First-principles data

Compound	Symmetry	System	Method	Remark	Result	expt.
trigonal La₃Pt₂NiIn₃	P31m	neutral Ni-on-Pt antisite, cell size N_atoms = 27	DFT-PBEsol	-	density of electronic states g(E) within roughly 0.4 eV on either side of the Fermi level 0.680 states/eV per atom	-
double perovskite MgLa₂RhO₆	-	-	DFT-HSE06	-	magnetic moment 0.10 μB/atom	-
orthorhombic TaNbWSi₆	Fmm2	neutral Ta-on-Si antisite (next to 1 Nb, 5 Si, 1 Ta and 3 W), cell size N_atoms = 27	DFT-PBEsol	-	density of electronic states g(E) within roughly 0.4 eV on either side of the Fermi level 0.313 states/eV per atom	-
tetragonal Y₆Pd₄MgGa	I4/mmm	-	DFT-PBEsol	-	volume 21.8 Å³ per atom	-
Fr2HgF2Cl2	I4/mmm	(100) surface, 7.4 Å film	HISS	-	VBM depth below vacuum 6.69 eV	-
hexagonal bromide of Millon's base	-	substitutional S impurity at the Br site (11-fold site), 1 out of 8	DFT (LDA)	-	cell spin magnetic moment 1 μB; max. atomic spin moment ms 0.869 μB	-
tetragonal yttrium tetraboride (YB₄)	P4/mbm	-	WC	-	density of electronic states g(E) within roughly 0.4 eV on either side of the Fermi level 0.114 states/eV per atom	-
LaGa4Al	Cmcm	-	DFT-PBEsol	without LO-TO splitting	highest-frequency Γ mode without LO–TO splitting 303 cm^-1	-
tetragonal ordered HfSiTe₀.₇₅S₀.₂₅	I4mm	-	DFT-PBEsol	-	E_mix (ref. HfSiS and HfSiTe, both P4/nmm) 35.84 meV/atom	-
rhombohedral PdW₁₅	R-3m	distant dopant pair	DFT-HSE06	-	density of electronic states g(E) within roughly 0.4 eV on either side of the Fermi level 0.422 states/eV per atom	-
Sc₄RhGa₃	-	(110) surface slab, roughly 9 Å in thickness, outermost Ga sites occupied by Sn	HSE12s	-	vacuum work function 4.20 eV	-
hexagonal Y₂PtAs₂	P6₃mc	-	PET-OMAD-S (machine-learned potential)	-	volume 21.5 Å³ per atom	-
tetragonal Ti₂IrPtCu₂Al₂	P-4m2	substitutional Si impurity at the Al site, 1 out of 8	DFT-r2SCAN	-	density of electronic states g(E) within roughly 0.4 eV on either side of the Fermi level 0.467 states/eV per atom	-
cubic Fe₃Ge	Pm-3m	substitutional Co impurity at the Ge site, 1 out of 8	DFT-r2SCAN	doubtful	cell spin magnetic moment 63.52 μB	-
tetragonal dipotassium nickel tetrafluoride (K₂NiF₄)	I4/mmm	(001)-oriented surface, film 19.4 angstroms in thickness	DFT-PBEsol	not the ground state	electron affinity 3.23 eV	-
tetragonal Na₂NbF₆	P4₂/mnm	substitutional Sn impurity at the Nb site, 1 out of 4	DFT-r2SCAN	doubtful	energy of substitution 1.87 eV	-
hexagonal lutetium scandium oxide (LuScO₃)	P6₃/mmc	(11-20)-oriented surface, film 5.3 angstroms in thickness	SevenNet-l3i5+D3(BJ) (machine-learned potential)	-	surface formation energy 1.64 J m⁻²	-
Ta3MoN4	P2/m	-	DFT-PBEsol	without LO-TO splitting	highest-frequency Γ mode without LO–TO splitting 613 cm^-1	-
SbBO₃	-	substitutional Ti impurity at the Sb site in a sheet, 1 out of 6	DFT-PBEsol	-	energy of substitution -2.62 eV	-
monoclinic Ba₂ZnO₃	C2/c	-	DFT (LDA)	doubtful: it includes the strain energy of another functional's geometry	ΔEf -2.58 eV per atom	-
tetragonal Ni₂HfGe₂	I4/mmm	neutral Ni vacancy, cell size N_atoms = 25	AM05	-	density of electronic states g(E) within roughly 0.4 eV on either side of the Fermi level 0.572 states/eV per atom	-
2Ha-tantalum(IV) selenide	-	substitutional I impurity at the Se site, 1 out of 16	DFT (LDA)	doubtful: it includes the strain energy of another functional's geometry	energy of substitution -0.30 eV	-
Cd4HgSSe4	Imm2	-	HISS	-	CBM effective mass 0.12 m0	-
tetragonal U₂Rh₂In	P4/mbm	-	DFT-PBEsol	-	a-axis lattice constant 7.540 Å; c-axis length 3.478 Å; D_calc 13.38 g cm⁻³; mean distance to the closest neighbouring atom 2.768 Å; shortest interatomic distance 2.731 Å	a = 7.553 Å (X-ray diffraction)